Computed values

crystal; symmetry; case; functional; remark; result; lab value
SnPbGe2Se3S; Cm; -; optB86b-vdW; -; electron effective mass m* 0.34 m_e; -
diniobium carbide (Nb2C); P-3m1, #164; substitutional B on the C site, 1 in 9; PBE; -; "unit cell dimension a 3.139 Å; unit cell dimension c 4.995 Å; avg. dopant–NN distance (6 neighbors) 2.235 Å; ΔV/V (per-atom volumes) 0.500 %"; -
calcium copper oxychloride (Ca2CuO2Cl2); I4/mmm, #139; (100) surface, 3.8 Å film; r2SCAN; doubtful: it includes the strain energy of another functional's geometry; specific surface energy 0.68 J/m^2; -
InScAlN3; P3m1, #156; substitutional O on the N site (next to 3 In and 3 Sc), 16.7% O; rSCAN; doubtful; "M_tot per cell 0.330 Bohr magnetons; highest spin moment of any atom 0.065 Bohr magnetons"; -
VWSi4(010) surface; Cmmm, #65; 15.6 Å film; r2SCAN; -; vacuum work function 4.44 eV; -
LaNiBN; P4/nmm, #129; neutral La-site vacancy, 32-atom cell, from the pure elements; MACE-MPA-0 (machine-learned potential); -; energy of formation 3.78 eV; -
TiSiC2; R3m; neutral C vacancy (next to 3 Si and 1 Ti), 64-atom cell, from the pure elements; PBEsol; doubtful; energy of formation 2.06 eV; -
Sb2SSeTe; R3m, #160; 2D sheet, 2 layers; LDA; doubtful; ionization potential 4.64 eV; -
Ga6AsP2Sb3; P31m; -; PET-MAD-S 1.6 (machine-learned potential); -; cell volume per atom 24.9 Å³/atom; -
SrCaTiSnO6; Pmmm; -; PBE; doubtful; electron effective mass m* 0.40 m_e; -
CdZn3S3Te; Cm; -; PBEsol; -; cell volume per atom 22.7 Å³/atom; -
MoW3S8; R3m, #160; 2D sheet, 2 layers; PBE+D3(BJ); -; cleaving energy 0.57 J/m^2; -
Ta5Nb(100) surface; P2/m, #10; 8.5 Å film; r2SCAN+D3(BJ)-ATM; -; specific surface energy 3.16 J/m^2; -
zirconium germanate (ZrGeO4); Cmmm, #65; (010) surface, 16.7 Å film; r2SCAN; -; ionization potential 7.44 eV; -
GeSiO4; Pmn21; (010) surface, 8.7 Å film; PBEsol; -; specific surface energy 0.92 J/m^2; -
Ba2N; R-3m; (11-20) surface, 7.8 Å film; PBEsol; -; computed energy gap 0.00 eV; bulk Ba2N (R-3m): band gap 0 eV (metallic, no gap)
nickel disilicide (NiSi2); Fm-3m, #225; -; PBE; -; unit cell dimension a 5.451 Å; a = 5.406 Å (cubic Fm-3m, diffraction)
LiCaSn; P-6m2, #187; substitutional Ni on the Li site (3-fold site), 1 in 12; rev-vdW-DF2; -; electronic density of states near the Fermi level (within about 0.4 eV) 0.510 states/eV per atom; -
brucite MgH2O2; P-3m1; sheet, 5 layers; PBE+D3; -; electron affinity 0.32 eV; -
HfZrSe4; C2/m; sheet, 1 layer; LDA; -; computed energy gap 0.30 eV; -
TiAl; P-6m2; (11-20) surface, 5.8 Å film; r2SCAN; -; electronic density of states near the Fermi level (within about 0.2 eV) 0.522 states/eV per atom; -
CuPt-ordered In2PAs(11-20) surface; -; 4.2 Å film; PBE; -; electron affinity 3.42 eV; -
Pd; -; (111) film, about 11 Å thick, with Ni for the outermost Pd; PBEsol; -; vacuum work function 4.94 eV; -
aluminum arsenide (AlAs); -; neutral Al-site vacancy, 32-atom cell; RPBE; doubtful: the moment doesn't fit the electron count, so bands are partly filled on this k-mesh; "M_tot per cell 1.889 Bohr magnetons; highest spin moment of any atom 0.138 Bohr magnetons"; -
Mo4Se3STe4; -; 2D sheet; HSE06; doubtful; electron affinity 3.38 eV; -
SrFe2As2; I4/mmm; (100) surface, 4.0 Å film; SevenNet-0 (machine-learned potential); -; specific surface energy 0.96 J/m^2; -
InGaAlAs3; Cm, #8; -; HSE06@PBE; -; computed energy gap 1.27 eV; -
Fe; Fm-3m; (111) surface, 11.8 Å film; PBE; doubtful; specific surface energy 2.74 J/m^2; Fe (phase not stated): mean surface energy 1.95 J/m² (crystal-vapour)
thallium tetrafluoroaluminate (TlAlF4); I4/mcm, #140; neutral Tl-site vacancy, 24-atom cell, from the pure elements; LDA; doubtful: it includes the strain energy of another functional's geometry; energy of formation 3.00 eV; -
PbTiCl6; R3, #146; 2D sheet, 2 layers; LDA; -; cleaving energy 0.17 J/m^2; -
Ti2SnSiO8; I-4m2, #119; -; PBEsol; doubtful: it includes the strain energy of another functional's geometry; ΔE_f -2.40 eV atom⁻¹; -
MgZnO2; R3m, #160; neutral Zn-site vacancy (site 1 of 2), 32-atom cell; PBE; -; "M_tot per cell 2.001 Bohr magnetons; highest spin moment of any atom 0.369 Bohr magnetons"; -